First-principles data

Compound	Space group	System	expt.	Functional	Remark	Volume per atom [Å3/atom]
Be$_{3}$ZnS$_{3}$Se	P3m1	-	-	MACE-MPA-0 (machine-learned potential)	-	16.8
CaPdAs	P-6m2	-	-	r2SCAN	-	21.3
MgRh$_{2}$NiC	P4/mmm	-	-	HSE06	-	12.2
BaRaCaWO6	F-43m	-	-	PET-MAD-S 1.6 (machine-learned potential)	-	15.2
ScIn$_{3}$O$_{6}$	Pmn2$_{1}$	-	-	PBEsol	-	11.4
InAl3PSb3	R3m	-	-	optPBE-vdW	-	29.5
YMgB$_{4}$	P6/mmm	(2,2) superlattice	-	HSE06	-	10.8
Ga$_{2}$TeSe	R3m	-	-	PBEsol+D3	-	26.9
YNi$_{4}$Al	Cmmm	-	-	HSE06	-	13.8
SnPb$_{3}$Ge$_{4}$	P3m1	-	-	PET-MAD-S 1.6 (machine-learned potential)	-	31.2
Ta$_{3}$Nb$_{4}$	I4/mmm	-	-	WC	-	17.7
CuAlSTe	Cc	+2% (001) biaxial strain	-	r2SCAN	-	22.8
Bi$_{4}$Sb$_{2}$S$_{3}$	P-3m1	-	-	optB88-vdW	-	29.9
MgAgCuIn	F-43m	-	-	OFR2	-	16.9
Ba2RuInO6	Fm-3m	-	Ba2RuInO6 (P-3m1): volume = 14.34 Å³/atom (diffraction)	HSEsol	not the ground state	13.4
K2NaGaI4	P2/m	-	-	PBEsol	-	38.0